DFT results

crystal; space group; case; functional; remark; result; experimental value
Si: the Si(001) surface with 2 P and 2 H added, structure ed307d; -; -; our DFT code (PBEsol); -; energy from the start 0.91 eV; -
ZrIr4PtAl2; P4/mmm, #123; (1 1 2) facet; r2SCAN; -; work function 5.02 eV; -
TiP2 (titanium diphosphide); Cmc21, #36; -; r2SCAN; -; "density 3.82 g/cm³; energy above competing phases 111 meV/atom; cohesive energy 4.59 eV/atom; states at Fermi level 0.42 per eV per atom"; TiP2 (phase not stated): density = 4.272 g/cm³ (X-ray)
PrCo4B4; P42/n, #86; -; r2SCAN; -; volume 10.4 Å³/atom; -
4H-SiC, doped with 10^17 cm⁻³ Al, grown at 2200 °C with anion share 0.8; -; -; VASP (PBEsol with hybrid band edges); in holes, at the solubility limit; log10 of the doping limit per cm³ 17.88; -
Tl2O (dithallium oxide); R-3m, #166; -; HSE06; -; calculated least direct gap 0.92 eV; -
SnF2 (tin difluoride); Fm-3m, #225; -; HSE06; -; calculated band gap 4.36 eV; -
TaNbC2; P4/mmm; interstitial H; r2SCAN; -; "binding energy of one added H atom -1.78 eV; volume that one added H atom takes up 3.7 Å³; change of the cell's net moment with one H atom added 0.00 μB"; -
Na2ScO2F; P-3m1, #164; -; GW (G0W0 from r²SCAN); -; calculated band gap 7.29 eV; -
Ca3SiO5 (C3S); P4/ncc, #130; -; r2SCAN; -; volume 13.2 Å³/atom; Ca3SiO5 (Cm): volume = 13.36 Å³/atom (diffraction)
AlSb:Ge ([Ge] = 10^18.5 cm⁻³, growth temperature 900 °C, anion share 0); -; -; HSE (33% exact exchange) defect energies in mass action; -; "log10 of the holes per cm³ 18.50; log10 of the solubility per cm³ 19.99; supersaturation -0.699 eV"; -
KPdPtGe2; I4mm, #107; -; r²SCAN+rVV10; -; volume 20.3 Å³/atom; -
hexagonal potassium lithium sulphate; -; -; r2SCAN; -; "density 2.40 g/cm³; energy above competing phases -7 meV/atom; cohesive energy 4.44 eV/atom"; density = 2.393 g/cm³
Be4P6N12S; P1, #1; (1 0 -1) facet; r2SCAN; -; surface energy 1.44 J/m2; -
LaTc3B2; P6/mmm, #191; (11-20) facet; PBE; -; surface energy 1.75 J/m2; -
0.6-micron-thick Ga2AsP with 1E15/cm³ doping; -; -; VASP (mBJ); -; "breakdown voltage 30.1 V; electrons' ionisation threshold 3.16 eV"; -
MgTl; R-3m, #166; -; r2SCAN; -; formation energy -0.02 eV/atom; MgTl (Pm-3m): formation enthalpy = -12 kcal/mol (298 K)
6 µm of 3C-C, doped to 4e15 cm⁻³; -; -; VASP (PBE); an upper limit; log10 of the tunnelling current at breakdown -20 A/cm²; -
Ce(NH2)N; P-1, #2; (1 0 -1) facet; r²SCAN+rVV10; -; surface energy 0.70 J/m2; -
TaVO5; Pnma, #62; H in an interstitial position (H(i)); the study of a defect (r²SCAN+rVV10, against HSE06's band edges); -; formation energy of interstitial H⁺ at the valence-band top, from H2 gas -2.30 eV; -
Na3Al2(PO4)3; C2/c, #15; -; r2SCAN; -; "hole self-trapping energy 0.77 eV; depth of the self-trapped hole's level 2.43 eV"; -
CdGaAlTe4; I-4, #82; -; r²SCAN+rVV10; -; "density 5.36 g/cm³; energy above competing phases 18 meV/atom; cohesive energy 3.07 eV/atom"; -
Rb2NaGaF6:Cr³⁺ under a pressure of 5 GPa; -; -; VASP and PySCF (embedded CASSCF); -; "²E level 2.442 eV; ⁴T2 absorption 1.871 eV; Stokes shift of ⁴T2 0.295 eV; emission energy 1.577 eV"; -
Rh3Ge7; Im-3m, #229; -; r2SCAN; -; formation energy -0.26 eV/atom; -